DFT results

| formula | space group | case | lab value | method | remark | volume [Å³/atom] |
|---|---|---|---|---|---|---|
| orthorhombic Cl6 Fr2 Li1 Tl3 | No. 38 | - | - | r2SCAN | - | 37.3 |
| LaPtNi | Imma | - | - | r2SCAN | - | 18.2 |
| rhombohedral F6 Hf1 Sr1 | No. 166 | - | F6 Hf1 Sr1 (P21/c): volume 15.94 Å³/atom (293 K, diffraction) | r2SCAN | - | 14.1 |
| ScCoFeGe2 | I-4m2 | -2.25% biaxial strain in the (001) plane | - | LDA | - | 13.8 |
| trigonal ordered Ti<sub>1.5</sub>Hf<sub>0.5</sub>AlC | No. 156 | - | - | r2SCAN | - | 14.6 |
| monoclinic ordered CuGa<sub>0.5</sub>Al<sub>0.5</sub>TeSe | No. 5 | - | - | PBEsol | - | 24.0 |
| Zr2RuIn | P4/mmm | at 4 GPa | - | PBEsol | - | 18.8 |
| BeCu2GeTe4 | I-4 | - | - | PBEsol0 | - | 24.8 |
| tetragonal Li1 Sn1 Y2 | No. 123 | - | - | GAM | doubtful: it relaxed to a cell whose proportions differ from the given one's by over 8% | 26.1 |
| Sn2GeSi | Pmm2 | +1.5% biaxial strain in the (001) plane | - | PET-OMat-S (machine-learned potential) | - | 29.3 |
| monoclinic Al3 As4 Ga1 In2 P2 | No. 8 | - | - | LDA | - | 23.2 |
| CaAl2Te4 | P4/nbm | - | - | PBEsol | - | 30.2 |
| rhombohedral La1 N1 O1 Sr1 | No. 160 | - | - | PBEsol | - | 17.7 |
| tetragonal Cr1 V7 | No. 115 | - | - | SevenNet-0 (machine-learned potential) | - | 13.3 |
| KAgC2 | P4/mmm | - | - | r2SCAN+D3(BJ)-ATM | - | 23.4 |
| tetragonal Ag1 Ga2 Zr1 | No. 123 | P = 4.5 GPa | - | vdW-DF3-opt1 | - | 16.6 |
| β-HgS | F-43m | -0.5% uniaxial strain along [001] | unstrained HgS (F-43m): volume 25.05 Å³/atom (diffraction) | PBEsol+D3 | - | 24.0 |
| ThCr2Si2-type BaRu<sub>2</sub>As<sub>2</sub> | - | - | - | PET-OMAD-S (machine-learned potential) | - | 20.8 |
| orthorhombic ordered ZnS<sub>0.4</sub>Te<sub>0.6</sub> | No. 44 | - | - | PET-OMat-S+D3(BJ) (machine-learned potential) | - | 24.4 |
| trigonal As1 Ga3 Sb2 | No. 156 | - | - | LDA | - | 25.9 |
| triclinic Fe1 N4 | No. 2 | - | - | PET-OMat-S (machine-learned potential) | - | 7.4 |
| cubic Ir1 P1 S1 | No. 198 | under uniaxial strain of +3.6% in the [001] direction | - | PBEsol | - | 15.3 |
| Au3In | I4/mmm | - | Au3In (Pmmn): volume 17.98 Å³/atom (diffraction) | r2SCAN | - | 18.4 |
| CdIn2GeSb2As2 | Fmm2 | - | - | SG4 | - | 29.5 |